LaIr4B4 (P42/n): theory against experiment

Lattice constant a: calculated: r²SCAN 7.718 Å | expt.: 7.672 Å (NdCo4B4 type, X-ray diffraction); 7.672 Å (diffraction)
Volume: calculated: GGA-PBEsol 12.88 Å³/atom; GGA-PBE 13.25 Å³/atom; MACE-MPA-0 (machine-learned potential) 13.27 Å³/atom; r²SCAN 13.1 Å³/atom | expt.: 12.99 Å³/atom (diffraction)
Lattice constant c: calculated: r²SCAN 3.959 Å | expt.: 3.974 Å (diffraction)